{"formula": "cubic indium mononitride", "sg": "F-43m", "case": "pressurized to 2.5 GPa", "xc": "r²SCAN", "calculated E_gap [eV]": 0.00, "experiment": "InN (zincblende, F-43m) at ambient pressure: band gap = 0.61 eV (direct)"}
{"formula": "trigonal As2 H2 O6 Ti1", "sg": "P-3", "xc": "GW (G0W0 from PBEsol)", "calculated E_gap [eV]": 4.78}
{"formula": "In3AlN4", "sg": "P-43m", "case": "+2% biaxial strain in the (001) plane, other dimensions held", "xc": "HSE", "calculated E_gap [eV]": 1.33}
{"formula": "rhombohedral Ga1 Ge3 H12 N1", "sg": "R3m", "xc": "HSE06+D3", "calculated E_gap [eV]": 5.48}
{"formula": "tetragonal Rh1 Ta1 Zr2", "sg": "P4/mmm", "case": "constrained to the Ti₂TaRh lattice", "xc": "GGA-PBEsol", "calculated E_gap [eV]": 0.00}
{"formula": "orthorhombic In2 N3 Sc1", "sg": "Imm2", "xc": "HSE", "calculated E_gap [eV]": 2.09}
{"formula": "SrSb2SnO6", "sg": "R3", "case": "+3% uniaxial strain along [0001]", "xc": "HSE", "calculated E_gap [eV]": 4.33}
{"formula": "ZnBeSi2As4", "sg": "I-4", "xc": "HSE", "calculated E_gap [eV]": 1.76}
{"formula": "trigonal Ag1 Ir2 Sn2", "sg": "P-3m1", "xc": "vdW-DF2", "calculated E_gap [eV]": 0.00}
{"formula": "rhombohedral Cd1 S1 Sb4 Tl4", "sg": "R3m", "xc": "GGA-PBEsol", "calculated E_gap [eV]": 0.00}
{"formula": "Heusler TiCu₂Al", "case": "+1% biaxial strain parallel to (110)", "xc": "HISS", "calculated E_gap [eV]": 0.00}
{"formula": "orthorhombic dinitrogen oxide", "sg": "Pnma", "case": "pressurized to 1 GPa", "xc": "DD-RSH-CAM", "calculated E_gap [eV]": 11.03}
{"formula": "tetragonal Mg2 Se1 Te2 Zn1", "sg": "I-4m2", "xc": "TASK", "calculated E_gap [eV]": 3.15}
{"formula": "cubic Cd3 S4 Zn1", "sg": "P-43m", "xc": "HSE", "calculated E_gap [eV]": 2.15}
{"formula": "Ni5In", "sg": "Cmmm", "xc": "HSE", "remark": "doubtful: it relaxed to a cell whose proportions differ from the given one's by over 8%", "calculated E_gap [eV]": 0.00}
{"formula": "La5Te", "sg": "P4/mmm", "xc": "GGA-PBEsol", "calculated E_gap [eV]": 0.00}
{"formula": "orthorhombic Ag1 Cs4 I3", "sg": "Cmmm", "case": "pressurized to 2 GPa", "xc": "HISS+SOC", "calculated E_gap [eV]": 2.61}
{"formula": "cubic Hf4 N1", "sg": "Pm-3m", "xc": "HSE03", "calculated E_gap [eV]": 0.00}
{"formula": "tetragonal Co1 Fe2 Ni1 Pt2", "sg": "P4mm", "xc": "PBEsol+SOC", "calculated E_gap [eV]": 0.00}
{"formula": "trigonal As2 F2 O6 Zr1", "sg": "P-3m1", "case": "pressurized to 4 GPa", "xc": "HSE06+D3", "calculated E_gap [eV]": 5.70}
{"formula": "MgO", "sg": "Fm-3m", "case": "+3% shear strain between [001] and [110]", "xc": "DSH", "calculated E_gap [eV]": 8.34, "experiment": "unstrained MgO (rock salt, Fm-3m): band gap = 7.83 eV"}
{"formula": "tetragonal Cd2 Cl2 F4 In1 Tl1", "sg": "I4mm", "xc": "HSEsol", "calculated E_gap [eV]": 2.32}
{"formula": "monoclinic Ag1 Ga1 P2 S2 Se4", "sg": "C2", "xc": "LDA", "calculated E_gap [eV]": 0.54}
{"formula": "KNa2TlBr4", "sg": "P2/m", "xc": "TASK", "calculated E_gap [eV]": 5.33}